Computed values

Within DFT-LDA, SnGe3Si2N8 (Pm) (+0.8% biaxial strain in the (001) plane) is found to have a calculated direct band gap of 2.345 eV.

Within hybrid DFT (HSE06), a sheet of Bi2Te3 is found to have a CBM depth below vacuum of 4.3 eV.

Within DFT (PBEsol), zinc-blende SnC (F-43m) (+1.6% uniaxial strain along [110], other dimensions held) is found to have a mean nearest-neighbour distance of 2.186 Å, a shortest C–neighbor distance in the first coordination shell of 2.186 Å and a longest C–neighbour distance in the first coordination sphere of 2.196 Å.

the indium silver oxide InAg7O4 (C2/m) was studied in revPBE (remark: doubtful: it includes the strain energy of another functional's geometry), where its enthalpy of formation equals -0.1 eV/atom.

the scandium barium niobium oxide ScBa2NbO6 (P4/mmm) was studied in DFT (PBEsol), where its ρ_calc equals 6.130 g/cc, its mean nearest-neighbour distance equals 2.161 Å, its lattice parameter a equals 4.088 Å, its c-axis length equals 8.243 Å and its average nearest-neighbor distance at the 12-coordinate Ba site equals 2.905 Å.

Within SCAN, BaPbHf2O6 (Pmm2) (remark: doubtful) is found to have a hole effective mass mh* harmonically averaged over directions of 1.612 m_0.

the tantalum tungsten molybdenum carbide TaWMoC3 (P3m1) was studied in MACE-MPA-0 (machine-learned potential), where its enthalpy of formation equals -0.1 eV/atom.

MgGeO2 (P4mm) was studied in DFT-LDA, where its effective mass of electrons equals 0.78 m_0.

Within SevenNet-l3i5 (machine-learned potential), the indium scandium oxide InScO3 (Pm-3m) is found to have a bulk modulus of 121 GPa.

Within DFT (PBEsol), ZnS (zinc sulfide) (P3m1) is found to have a volume per atom of 19 A^3/atom. As measured, ZnS (16-layer polytype, P63mc) has a volume of 19.78 Å³/atom (diffraction).

An atomically thin sheet of In2Sb4Te9 was studied in DFT (r2SCAN), where its ionization potential (IP) equals 5.1 eV.

Within MACE-MPA-0 (machine-learned potential), the copper titanium oxide Cu2TiO4 (Fd-3m) (at 10 GPa) is found to have a volume per atom of 10 A^3/atom.

An atomically thin sheet of PbS (lead sulfide) was studied in DFT (PBEsol), where its average two-dimensional elastic modulus E2D equals 55.12 N/m.

Within rev-vdW-DF2, GaB2N3 (C2/m) is found to have an effective mass of electrons of 0.60 m_0.

TiN (titanium nitride) was studied in DFT (PBEsol), where its single-crystal elastic constant C44 equals 168.7 GPa, its Poisson's ratio (Voigt–Reuss–Hill average) equals 0.229, its longitudinal wave velocity of the polycrystalline aggregate equals 10.13 km s⁻¹, its shear sound speed (polycrystalline) equals 6.007 km s⁻¹ and its θD^el equals 940.0 K. As measured, TiN (Fm-3m) has a C44 of 170 GPa (cubic), a Poisson's ratio of 0.19 (cubic), a longitudinal speed of sound of 9.4 km/s (Brillouin scattering), a transverse speed of sound of 5.72 km/s (Brillouin scattering) and a Debye temperature of 636 K (B1, calorimetric, computed per mole of metal atoms only, low-temperature specific heat).

ZrHf2TiS8 (C222) (+3% uniaxial strain along [001]) was studied in DFT-LDA, where its volume per atom equals 21 A^3/atom.